Computed values

We ran WC on orthorhombic ordered FeSe0.5S0.5 (Pmc2_1) (remark: doubtful) and found that its electronic DOS in a window of about ±0.2 eV centered on the Fermi energy is 0.550 states/eV per atom. When Nb2S5 (Pbam) is calculated with r2SCAN meta-GGA (remark: doubtful), the direction-averaged hole mass mh (harmonic mean) is 0.626 m0. We ran PET-OMat-S+D3(BJ) (machine-learned potential) on monoclinic mercurous sulfate (P2/c) (-3% biaxial strain in the (001) plane) and found that its average volume per atom is 17.1 Å³/atom. Measurements on unstrained Hg2SO4 (P2/c) find a volume of 16.59 Å³/atom (295 K, diffraction). When orthorhombic MoWZr (Imma) (+0.5% biaxial strain in the (001) plane) is calculated with GGA-PBEsol, the lattice parameter a is 5.344 angstrom, the b lattice parameter is 5.391 angstrom, the c-axis length is 7.509 angstrom, the D_calc is 11.39 g/cc, the average nearest-neighbor distance is 2.818 angstrom and the smallest first-neighbour distance of molybdenum is 2.670 angstrom. We ran GGA-PBEsol on hexagonal ZnCaGeSb2 (P-6m2) and found that its calculated E_gap is 0.00 eV. When tetragonal AgMn3N (P-4m2) (-2% biaxial strain in the (001) plane) is calculated with GGA-PBEsol, the average volume per atom is 11.3 Å³/atom. Experimentally, unstrained AgMn3N (Pm-3m) has a volume of 12.99 Å³/atom (diffraction). We ran DFT-LDA on orthorhombic MoGeSi (Cmcm) and found that its calculated E_gap is 0.00 eV. When tetragonal Cu5Ni (P4/mmm) (-0.5% uniaxial strain along [100]) is calculated with PET-OMat-S (machine-learned potential), the strain energy per atom is 0.123 meV/atom and the uniaxial stress (+ tensile, − compressive) is -0.714 GPa. When hexagonal boron nitride (P-6m2) (-2.4% biaxial strain in the (0001) plane) is calculated with HSE06@PBE, the calculated direct gap Eg,dir is 6.039 eV. In the lab, BN (hexagonal (layered), P63/mmc) shows a smallest direct gap of 6.42 eV (film, 300 K, photocurrent excitation spectroscopy). We ran GGA-PBE on 4H-zinc sulfide (+1.6% biaxial strain in the (0001) plane) and found that its strain energy per atom is 4.405 meV/atom and its average of the two in-plane principal stresses (tension taken as positive) is 2.147 GPa. We ran DFT-LDA on orthorhombic tantalum pentoxide (Pbam) and found that its conduction-band effective mass is 0.65 m0. We ran GW (G0W0@PBE) on orthorhombic indium(I) bromide (Cmcm) (-1% uniaxial strain along [100]) and found that its calculated direct gap Eg,dir is 2.084 eV. As measured, unstrained InBr (Cmcm) has a smallest direct gap of 2.33 eV (2 K, polarised reflection). We ran PET-OMAD-S (machine-learned potential) on rhombohedral PbSnSi6 (R3m) and found that its bulk modulus B0 is 68 GPa. We ran SevenNet-l3i5 (machine-learned potential) on tetragonal NiInSb2 (P-4m2) (remark: without LO-TO splitting) and found that its ω_max(Γ) is 223 1/cm. When orthorhombic silica (C222_1) (+3% uniaxial strain along [001]) is calculated with GGA-PBEsol, the calculated direct gap Eg,dir is 5.537 eV. Experiment gives unstrained SiO2 (P42/mnm) an optical gap of 8.75 eV (single crystal, 290 K, optical absorption threshold). We ran GGA-PBE on hexagonal SnNaP (P6_3mc) and found that its calculated direct gap Eg,dir is 1.281 eV. When a freestanding sheet of ordered NbSe1.5S0.5 is calculated with GGA-PBEsol, the average nearest-neighbor distance is 2.512 angstrom, the height difference Δz between the highest and lowest atoms is 3.396 angstrom, the lattice parameter a is 3.389 angstrom, the b lattice parameter is 5.879 angstrom and the mean Nb-site bond distance (CN = 6) is 2.555 angstrom. We ran r2SCAN meta-GGA on trigonal Ag2Li (P-3m1) and found that its lowest Γ-point phonon frequency excluding acoustic modes (imaginary reported as negative) is 49.73 1/cm. We ran GGA-PBE on monoclinic Al2RhRu (P2/m) (P4/mmm order) (remark: doubtful) and found that its electronic DOS in a window of about ±0.4 eV centered on the Fermi energy is 0.416 states/eV per atom. We ran rSCAN on tetragonal potassium alanate (I-4m2) and found that its calculated E_gap is 4.12 eV. When orthorhombic MnCd2O4 (Fmmm) (at 2.5 GPa) is calculated with revPBE, the largest local spin magnetic moment μ_spin is 2.218 Bohr magnetons. We ran GGA-PBE on beta-PbLi (Pm-3m) and found that its electronic DOS in a window of about ±0.2 eV centered on the Fermi energy is 0.352 states/eV per atom, its mean Fermi speed is 13.80 10⁵ m/s, its G_VRH is 12.63 GPa, its Young's modulus (Voigt–Reuss–Hill average) is 33.55 GPa, its C11 is 46.04 GPa and its C12 is 25.97 GPa. We ran WC on monoclinic niobium pentoxide (Cm) and found that its average volume per atom is 12.7 Å³/atom. Experiment gives Nb2O5 (C2/c) a volume of 11.91 Å³/atom (diffraction). When monoclinic SnBi2FeO6 (Cm) is calculated with BLYP (remark: not the ground state; doubtful: it includes the strain energy of another functional's geometry), the formation energy from the elements is -1.24 eV per atom.